- trigonal CdZn7S5Se3 (#156): GGA-PBEsol computed E_g 1.2 eV
- monoclinic FePtNi10 (#12), -1.6% strain applied along the [010] axis: MGGAC density of electronic states g(E) within roughly 0.4 eV on either side of the Fermi level 0.710 states/eV per atom, DOS spin polarization near E_F -61.40 %, maximum atom-resolved spin moment 3.262 μ_B
- HfZr3O8 (C222): SCAN+rVV10 CBM effective mass 0.65 mₑ
- trigonal Mg2In2Se5 (#164): rev-vdW-DF2 frequency of the lowest Γ-point optical mode (negative values denote imaginary frequencies) 22.57 cm-1, average lattice thermal conductivity at 300 K 3.170 W/mK, lattice thermal conductivity perpendicular to the c axis at 300 K 4.340 W/mK, phonon thermal conductivity along the c-axis at 300 K 0.831 W/mK, direction-averaged lattice contribution to the thermal conductivity at 300 K with every element isotopically pure 3.209 W/mK
- CdPtSn2O6 (Cmmm), at 3 GPa: r²SCAN (remark: without LO-TO splitting) maximum zone-center phonon frequency (no LO-TO splitting) 744 cm-1
- rhombohedral ZnGaSbTe (#160): PET-MAD-S 1.6 (machine-learned potential) V/N 29 A^3/atom
- cubic InP (#216), +2.4% strain applied along the [110] axis: PET-MAD-S 1.6 (machine-learned potential) elastic strain energy 3.304 meV atom⁻¹, uniaxial stress σ (positive in tension) 1.830 GPa
- InGa (P4/mmm): HSE12s computed E_g 0.0 eV
- rhombohedral PdSnF6 (#148), biaxial ε_∥ = +0.75%, (0001) plane: GGA-PBEsol (remark: without LO-TO splitting) maximum zone-center phonon frequency (no LO-TO splitting) 509 cm-1
- tetragonal CaNi3B (#99), lattice fixed to that of CaPt3B: r2SCAN+rVV10 (remark: doubtful: a control may not isolate what it is meant to, or may not be quite as described) density of electronic states g(E) within roughly 0.2 eV on either side of the Fermi level 0.592 states/eV per atom
- GeSi5 (Imm2): GGA-PBEsol V/N 20 A^3/atom
- trigonal LaZrZn2Sb2 (#164): HSE heat of formation -0.5 eV atom⁻¹
- monoclinic TiTaAl2 (#10): RPA@r2SCAN (remark: doubtful: it includes the strain energy of another functional's geometry) heat of formation -0.1 eV atom⁻¹
- Al2B (P63/mmc): rev-vdW-DF2 V/N 16 A^3/atom
- Cd2ZnSe3 (Cmc21): DD-RSH-CAM computed direct band gap 2.283 eV [experiment: Cd2ZnSe3 (alloy, P63mc): band gap 1.99 eV (295 K, photoluminescence)]
- tetragonal Al5As4Sb (#119), +0.5% strain applied along the [001] axis: MS1 elastic strain energy 0.144 meV atom⁻¹, uniaxial stress σ (positive in tension) 0.391 GPa